Simulation summary

GaHg2CuSe4 [I-42m] by BLYP+D3(BJ) → average volume per atom 25.9 A^3/atom
sphalerite zinc telluride by PET-OMat-S+D3(BJ) (machine-learned potential) → isotropic average of the lattice thermal conductivity tensor at room temperature 18.92 W/(m K), mean phonon thermal conductivity κph at room temperature, excluding phonon-isotope scattering 19.76 W/(m K); vs experiment: thermal conductivity 18 W/(m K) (300 K)